First-principles data

Calculations on the (0001) face of V2Mn in P-3m1 (7.8 Å thin film) with GGA-PBE (remark: doubtful) yield a mean NN distance of 2.427 angstrom, a height difference between the highest and lowest nuclei in the film of 6.500 angstrom and a shortest interatomic distance of 2.422 angstrom.
With HSE, we obtain for a neutral As-on-P antisite defect (site 1 of 5) in GaAl6P5As2 in R3m (periodic cell with 42 atoms) a calculated maximum bandgap in the neighbourhood of the Fermi energy of 1.987 eV and a calculated HOMO-LUMO gap of 1.987 eV.
With PBE+D4, we obtain for a neutral O-site vacancy in alpha-quartz SiO2 (27-atom host supercell, Si-rich regime) an E_form of 1.11 eV.
With optB86b-vdW, we obtain for the (001) face of TiNbN2 in I41/amd (8.6 Å thin film) a vacuum work function of 3.15 eV.
Calculations on the (11-20) face of InGaAsP in P3m1 (8.3 Å thin film) with DFT-LDA (remark: doubtful: it includes the strain energy of another functional's geometry) yield a γ_surf of 0.67 J/m2.
With PBE+D3(BJ), we obtain for an ultrathin sheet of BeSiCTe in R3m (3L) a N(E) within ~0.2 eV of E_F of 0.175 states/eV per atom.
Calculations on an ultrathin sheet of GeBi2Te4 in R-3m (layer count 1) with optB86b-vdW yield an electron affinity χ of 4.32 eV.
Calculations on the (10-10) surface of nickeline (NiAs) in P63/mmc (6.3 Å film) with DFT-LDA (remark: doubtful: it includes the strain energy of another functional's geometry) yield a γ_surf of 1.18 J/m2.
With DFT-LDA, we obtain for the (11-20) face of AlCu2InO4 in P-3m1 (7.8 Å thin film) (remark: doubtful: it includes the strain energy of another functional's geometry) a γ_surf of 1.01 J/m2.
Experimentally, bulk SnSe2 (P-3m1) has a smallest direct gap of 1.62 eV (optical measurement). Calculations on an ultrathin sheet of 1T-SnSe2 in P-3m1 (2L) with HSE06@PBE yield a calculated direct gap E_g,dir of 1.546 eV.
Calculations on the (010) surface of Ni2GeSi in P21/m (5.1 Å film) with GGA-PBE yield a N(E) within ~0.2 eV of E_F of 0.545 states/eV per atom.
In experiments on bulk KLaTiO4 (P4/nmm), the band gap is 4.09 eV (powder). With HSE, we obtain for the (100) surface of KLaTiO4 in P4/nmm (7.6 Å film) a calculated direct gap E_g,dir of 4.427 eV.
With r²SCAN, we obtain for ScIn5Y2N8 in Pm a mean Sc–neighbor distance (6 nearest neighbors) of 2.303 angstrom and a mean In–neighbor distance (6 nearest neighbors) of 2.349 angstrom.
With Stillinger-Weber (force field), we obtain for CdHgZn3S5 in R3m an incompressibility of 84 GPa.
With GGA-PBEsol, we obtain for the (10-10) face of CdZrN2 in R-3m (3.8 Å thin film) a mean NN distance of 2.136 angstrom, a height difference between the highest and lowest nuclei in the film of 3.210 angstrom and a shortest interatomic distance of 2.031 angstrom.
Calculations on the (100) face of Ni3Fe in I4/mmm (7.0 Å thin film) with GGA-PBEsol yield a N(E) within ~0.2 eV of E_F of 1.103 states/eV per atom, a spin polarization near the Fermi level of -68.72 % and a maximum local spin moment of 2.973 Bohr magnetons.
With GGA-PBE, we obtain for Cl substituting for B in AlB2-type MnB2 in P6/mmm (1 in 16) a ΔE_sub of 5.84 eV.
Calculations on the (001) face of HfTa2Ge2Si4 in C222 (13.4 Å thin film) with WC (remark: doubtful: it includes the strain energy of another functional's geometry) yield a γ_surf of 2.71 J/m2.
With HSE06@PBE, we obtain for the (100) surface of GeSi5 in Imm2 (3.9 Å film, hydrogen-capped) an ionisation energy of 5.52 eV.
Calculations on CaMn2Ge2 in I4/mmm with DFT-LDA yield a magnetic moment of 0.88 μB per atom.
With PBE+D3(BJ), we obtain for the (100) face of LiMgAs in P4/nmm (5.9 Å thin film) (remark: doubtful: it includes the strain energy of another functional's geometry) a γ_surf of 1.23 J/m2.
Calculations on Bi incorporated on the Se sublattice in HfZrS3Se in P3m1 (on 1 of 4 sublattice sites) with GGA-PBEsol (remark: doubtful: it includes the strain energy of another functional's geometry) yield a ΔE_sub of 2.35 eV.
Calculations on the (100) face of tetragonal MgH2 (13.5 Å thin film) with r²SCAN+D3(BJ) (remark: doubtful: it includes the strain energy of another functional's geometry) yield a γ_surf of 0.79 J/m2.
Experimentally, TiO2 (I41/amd) has a band gap of 3.2 eV (anatase). Calculations on anatase TiO2 with revPBE yield a calculated maximum bandgap in the neighbourhood of the Fermi energy of 2.118 eV and a calculated HOMO-LUMO gap of 2.118 eV.
With PBEsol+D3, we obtain for K2BiSbO6 in R3 a volume per atom of 16.4 Å³/atom.
Calculations on In substituting for Sn in alpha-SnO in P4/nmm (6.25% In) with PBE+D3(BJ) yield a N(E) within ~0.4 eV of E_F of 0.095 states/eV per atom.
With PBE0@PBE, we obtain for a sheet of WMoO6 in Pm (2 layers) (remark: doubtful) an electron affinity χ of 6.24 eV.
Calculations on the (0001) face of Au2Ag in P-3m1 (21.1 Å thin film) with EAM (force field) yield a γ_surf of 1.12 J/m2.
With GGA-PBE, we obtain for the (110) face of MnFePtCo in P4mm (6.1 Å thin film) a magnetic moment of 2.25 μB per atom.
With RPBE, we obtain for TaV2NbO10 in Amm2 (remark: doubtful: it includes the strain energy of another functional's geometry) a formation energy from the elements of -2.37 eV per atom.
With PBE0@PBE, we obtain for a sheet of HfSSe in P2/m (3 layers) an electron affinity χ of 4.63 eV.
Calculations on the (11-20) face of Zn2SSe in R3m (7.8 Å thin film) with HSE06@PBE yield an electron affinity χ of 3.34 eV.